AuPd4In (space group P3m1)
functional: AM05
calculated band gap: 0.00 eV

Al₄As₃GaP₂ (space group I-4m2)
functional: HSE06
calculated band gap: 2.17 eV

Ca₂Se₃Y (space group C2/m)
functional: HSE06
calculated band gap: 0.00 eV

ordered Ga₀.₂₅Al₀.₇₅N (space group P-4m2), biaxially strained by +2% in the (100) plane, cell otherwise fixed
functional: evGW0@PBEsol
calculated band gap: 4.57 eV
expt.: Ga0.25Al0.75N (alloy, wurtzite, P63mc): band gap 5.25 eV (film, 300 K, deep-UV photoluminescence)

Ba₂CsO₅Ta (space group Immm), in the RbBa₂TaO₅ lattice
functional: DD-RSH-CAM
calculated band gap: 5.87 eV

Zr2NiSi2 (space group P4/mbm)
functional: r2SCAN
calculated band gap: 0.00 eV

Cd₂Mg₃Sr (space group P6/mmm)
functional: HSE06
calculated band gap: 0.00 eV

D03 Fe₃Ga (space group Fm-3m), at p = 4 GPa
functional: PBEsol+DMFT
calculated band gap: 0.00 eV

LiTi₂ (space group I4/mmm), in the Ti₂Ag lattice
functional: HISS
calculated band gap: 0.00 eV

INaO₃ (space group Pmn2₁)
functional: DSH
calculated band gap: 4.31 eV

BeTe₆Zn₅ (space group P3m1)
functional: DD-RSH-CAM
calculated band gap: 2.77 eV

GaNaS₄Sn (space group I-4)
functional: r2SCAN+SOC
calculated band gap: 2.90 eV

Cu₃MgPd₂ (space group P4/mmm), in the Pd₂AgCu₃ lattice
functional: HSE06
calculated band gap: 0.00 eV

F₆Li₂Ti (space group P-31m)
functional: TM
calculated band gap: 4.65 eV

CaRh2B2 (space group Fddd)
functional: HSE06
calculated band gap: 0.00 eV

Au₂PdZn₂ (space group R-3m), -1% equibiaxial strain in (0001)
functional: r2SCAN+D3(BJ)
calculated band gap: 0.00 eV

As₆Ga₇N (space group R3), in the Al₇NAs₆ lattice
functional: evGW0@PBEsol
calculated band gap: 1.11 eV

Mg3ZnSTe3 (space group R3m)
functional: PBEsol
calculated band gap: 1.52 eV

Co7Au (space group Fm-3m)
functional: r2SCAN+rVV10
calculated band gap: 0.00 eV

AuNb₂V (space group Ama2)
functional: HSE06
calculated band gap: 0.00 eV

Ta2ZrMoC4 (space group Pmmm)
functional: BEEF-vdW
calculated band gap: 0.00 eV

orthorhombic S₂Si, under uniaxial strain of -0.5% in the [100] direction
functional: TASK
calculated band gap: 4.22 eV

MgNaAgSnS4 (space group I-4)
functional: LDA
calculated band gap: 1.30 eV

InSn (space group P4/mmm), -2% uniaxial strain along [100]
functional: PBEsol
calculated band gap: 0.00 eV
expt.: unstrained InSn (phase not stated): band gap 0 eV (a metal, no gap)